Computed values

compound & symmetry & system & observed & functional & remark & result \\
\hline
W3MoSSe7 & P3m1 & neutral W vacancy (site 1 of 3), 36-atom cell & - & r2SCAN+D3(BJ) & doubtful: the moment doesn't fit the electron count, so bands are partly filled on this k-mesh & net magnetic moment of the simulation cell (spin only) 0.685 μ_B; maximum local spin moment 0.084 μ_B \\
Mn & Fm-3m & - & - & DFT-PBE & doubtful & density of electronic states g(E) within roughly 0.2 eV on either side of the Fermi level 1.514 states/eV per atom; avg. Fermi velocity v$_{F}$ 3.940 10⁵ m/s \\
Al$_{2}$GaP$_{2}$As & Imm2, orthorhombic & (010) face, slab thickness = 5.9 Å & - & DFT-PBE & - & conduction band minimum below the vacuum level 5.03 eV \\
In2AlP2As & Cm & (010) surface, 4.1 Å film & - & PBE0@PBE & - & calculated band-gap energy 3.27 eV \\
Sc$_{2}$InN$_{3}$ & Immm, orthorhombic & (001) face, slab thickness = 19.4 Å & - & DFT-PBE & - & nearest-neighbor distance averaged over all atoms 2.200 Å; film thickness (nucleus to nucleus) 17.82 Å; minimum atomic pair distance r$_{min}$ 2.127 Å \\
ordered Zr$_{0.75}$Ti$_{0.25}$Si & Pm, monoclinic & - & - & DFT-PBEsol & - & density of electronic states g(E) within roughly 0.4 eV on either side of the Fermi level 0.342 states/eV per atom \\
Li$_{4}$AgCl$_{3}$Br$_{2}$ & Immm, orthorhombic & - & - & PET-MAD-S 1.6 (machine-learned potential) & - & incompressibility 34 GPa \\
Si$_{6}$GeC$_{5}$ & C2, monoclinic & - & - & PET-OMat-S (machine-learned potential) & - & cell volume per atom 12.2 A^3/atom \\
caesium tetrachloropalladate(II) & P4/mmm, tetragonal & - & - & PBE0@PBE & - & calculated HOMO-LUMO gap 4.072 eV \\
Al$_{2}$TaNbO$_{8}$ & Cm, monoclinic & - & - & r2SCAN+rVV10 & - & calculated band-gap energy 3.48 eV \\
CdZn4Se5 & I-4m2 & (100) surface, 4.1 Å film & - & DFT-PBE & - & γ$_{surf}$ 0.23 J/m2 \\
GaAlNP & R3m, rhombohedral & (11$\bar{2}$0) face, slab thickness = 5.2 Å & - & DFT-PBE & - & nearest-neighbor distance averaged over all atoms 1.930 Å; film thickness (nucleus to nucleus) 4.173 Å; minimum atomic pair distance r$_{min}$ 1.726 Å \\
ordered InSe$_{0.5}$S$_{0.5}$ & P6$_{3}$mc, hexagonal & nanosheet, 3L & - & LDA (VWN) & - & calculated band-gap energy 0.76 eV \\
ordered GeS$_{0.5}$Se$_{0.5}$ & Pmc2$_{1}$, orthorhombic & nanosheet, 3L & bulk GeS0.5Se0.5 (alloy, Pnma): band gap 1.38 eV (polarised absorption and photoreflectance) & PBE0@PBE & - & calculated band-gap energy 2.09 eV \\
rhombohedral sodium metaniobate & R3c, rhombohedral & - & NaNbO3 (Pbcm): band gap 3.4 eV (photoconductivity) & DFT-PBE & - & calculated band-gap energy 2.87 eV \\
dicobalt silicate & Fd$\bar{3}$m, cubic & neutral silicon-on-cobalt antisite (Si$_\text{Co}$), 28 atoms/cell & - & DFT-PBE & doubtful & density of electronic states g(E) within roughly 0.4 eV on either side of the Fermi level 0.412 states/eV per atom \\